First-principles data

## ZrMn6Sn6 (P6/mmm)
r²SCAN results
average volume per atom: 18.8 A^3/atom

## MgRh2In (Fm-3m)
r²SCAN results
K<sub>0</sub>: 155 GPa

## Pb3Al2O5Cl2 (I213)
r2SCAN+rVV10 results
calculated band gap: 3.09 eV

## LiCuO (I4/mmm)
r²SCAN results
total magnetic moment per atom: 0.00 μB/atom

## LuTlCs<sub>2</sub>F<sub>6</sub> (Fm-3m, cubic)
HSE06 results
calculated minimum direct band gap: 6.23 eV

## Zr<sub>4</sub>Cr<sub>3</sub>S<sub>8</sub> (P-3m1, trigonal)
r²SCAN results
heat of formation: -1.45 eV/atom

## GaZnLiF₆ (P3̄1c)
r2SCAN+U results
calculated minimum direct band gap: 5.62 eV

## NbTlO<sub>4</sub> (P2/c, monoclinic), start: r²SCAN
G0W0 from r2SCAN results
minimum direct G0W0 band gap (r2SCAN starting point): 3.69 eV
ΔE<sub>g</sub> (direct minus fundamental, G0W0 from r²SCAN): 0.15 eV

## BaCaTi2O6 (R3)
r²SCAN results
total magnetic moment per atom: 0.00 μB/atom

## CrThAsN (P4/nmm, tetragonal)
r²SCAN results
heat of formation: -1.28 eV/atom

## AlBeB (P-62m, hexagonal)
PBE results
average volume per atom: 9.2 A^3/atom

## Ag<sub>2</sub>TlSiTe<sub>4</sub> (I-42m, tetragonal)
r²SCAN results
ρ<sub>calc</sub>: 6.46 g/cc
cohesive energy (E<sub>coh</sub>): 2.85 eV/atom
D(E<sub>F</sub>): 0.33 per eV per atom

## AgSbSe<sub>2</sub> (R-3m, rhombohedral)
r2SCAN+rVV10 results
heat of formation: -0.22 eV/atom
observed: AgSbSe2 (Fm-3m): formation enthalpy -91 kJ/mol (298 K, EMF)

## MnOBr (R-3, rhombohedral)
PBE results
ρ<sub>calc</sub>: 4.41 g/cc
cohesive energy (E<sub>coh</sub>): 3.97 eV/atom

## ZnNa<sub>2</sub>F<sub>4</sub> (P2/c, monoclinic)
r²SCAN results
total magnetic moment per atom: 0.00 μB/atom

## VLaN<sub>2</sub> (P4/nmm, tetragonal)
PBE results
ρ<sub>calc</sub>: 6.61 g/cc
decomposition energy ΔE<sub>d</sub> (compound minus competing phases): 117 meV/atom
cohesive energy (E<sub>coh</sub>): 6.16 eV/atom
D(E<sub>F</sub>): 0.57 per eV per atom

## CoCl2·2H2O (Immm)
r²SCAN results
calculated band gap: 1.47 eV

## ZnBaSbP (P4/nmm, tetragonal)
r²SCAN results
total magnetic moment per atom: 0.00 μB/atom

## Sn<sub>2</sub>CoLa (Cmcm, orthorhombic)
r²SCAN results
K<sub>0</sub>: 85 GPa

## AuCa<sub>3</sub>N (Pm-3m, cubic)
r²SCAN results
average volume per atom: 22.2 A^3/atom
observed: volume 22.42 Å³/atom (diffraction)

## LiY2CuSe4 (R3m)
HSE06 results
calculated minimum direct band gap: 2.60 eV

## Ba2Nb5O9 (P4/mmm)
PBE results
ρ<sub>calc</sub>: 6.76 g/cc
decomposition energy ΔE<sub>d</sub> (compound minus competing phases): -10 meV/atom
cohesive energy (E<sub>coh</sub>): 6.74 eV/atom
D(E<sub>F</sub>): 0.17 per eV per atom

## TcMgGe<sub>4</sub> (I4/mcm, tetragonal)
r²SCAN results
total magnetic moment per atom: 0.00 μB/atom

## Cs3VTe4 (I-43m)
r²SCAN results
average volume per atom: 47.9 A^3/atom

## BeMn<sub>4</sub>V<sub>2</sub>B<sub>2</sub> (I4/mcm, tetragonal)
r²SCAN results
calculated band gap: 0.00 eV

## ZnHgMg<sub>2</sub>Po<sub>4</sub> (Pmn2<sub>1</sub>, orthorhombic)
r2SCAN+rVV10 results
total magnetic moment per atom: 0.00 μB/atom

## AlNaSiS<sub>4</sub> (I-4, tetragonal)
HSEsol results
total magnetic moment per atom: 0.00 μB/atom

## VTlF<sub>3</sub> (P6<sub>3</sub>/mmc, hexagonal)
r2SCAN+rVV10 results
heat of formation: -2.56 eV/atom

## Cu₂PbSiS₄ (I4̄2m)
r²SCAN results
average volume per atom: 20.1 A^3/atom

## CoKIO<sub>6</sub> (P312, trigonal), double counting: fixed, kelvin: 600
PBEsol+DMFT at 600 K with a fixed double counting, paramagnetic results
maximum persistent local moment μ<sub>loc</sub> (one Cartesian component, paramagnetic DMFT): 1.0 μB
largest instantaneous local magnetic moment along one axis from DMFT: 1.54 μB

## Pt<sub>2</sub>CsO<sub>3</sub> (P-3m1, trigonal)
r2SCAN, of the electrons alone results
refractive index n: 2.362
optical birefringence: 0.711

## Mn2WBr7 (P2)
r2SCAN+U+rVV10 results
calculated minimum direct band gap: 3.48 eV